{"compound": "ScGe2SbTe5", "space_group": "P3m1", "system": "-3% biaxial strain in the (0001) plane, other dimensions held", "method": "DFT-HSE06", "remark": "doubtful: the step to a band edge, which was taken from another method's bands, may not hold here", "computed band gap [eV]": 0.46}
{"compound": "LaNi2P2", "space_group": "I4/mmm", "system": "-1% uniaxial strain along [110]", "measured": "unstrained LaNi2P2 (I4/mmm): volume 15.47 Å³/atom (diffraction)", "method": "SCAN", "remark": "doubtful: it relaxed to a cell whose proportions differ from the given one's by over 8%", "volume [Å³/atom]": 15.8}
{"compound": "Pb3HfNb2O9", "space_group": "Cmmm", "system": "-2% biaxial strain in the (001) plane", "method": "DFT-PBEsol", "volume [Å³/atom]": 13.0}
{"compound": "BaMn2F8", "space_group": "I422", "method": "PBE+U", "net moment [μB/atom]": 0.00}
{"compound": "Ge3HfO8", "space_group": "Immm", "method": "DFT-PBE", "mean electron mass [m_e]": 0.25}
{"compound": "PbSrTi2O6", "space_group": "P4mm", "system": "+3% uniaxial strain along [110], other dimensions held", "method": "DFT-PBEsol", "remark": "doubtful", "hole mass (harmonic mean over directions) [m_e]": 1.528}
{"compound": "ZrNiSi2", "space_group": "Pmc2_1", "method": "MACE-MPA-0 (machine-learned potential)", "lowest optical phonon at the zone centre (negative if imaginary) [cm⁻¹]": 60.33}
{"compound": "YZnPO", "space_group": "R-3m", "system": "-0.8% biaxial strain in the (10-10) plane", "method": "DFT-PBEsol", "strain normal to the (10-10) plane [%]": 0.547}
{"compound": "Nd2Zn3Tl3", "space_group": "Pmmm", "system": "-0.8% biaxial strain in the (010) plane", "method": "DFT-PBE", "net moment [μB/atom]": 0.94}
{"compound": "Ti2Pt2GeSi", "space_group": "Pmn2_1", "method": "rSCAN", "remark": "doubtful: it includes the strain energy of another functional's geometry", "energy of formation [eV/atom]": -0.96}
{"compound": "WSeTe", "system": "2D slab, +0.8% biaxial strain in its plane", "method": "SevenNet-l3i5 (machine-learned potential)", "remark": "without LO-TO splitting", "top optical phonon [cm-1]": 267}
{"compound": "Mo3ReS5Se3", "space_group": "Pm", "system": "-0.75% biaxial strain in the (001) plane", "method": "DFT-PBE", "remark": "doubtful: the cell may not be fully relaxed", "density of states within about 0.4 eV of the Fermi level [states/eV per atom]": 0.275}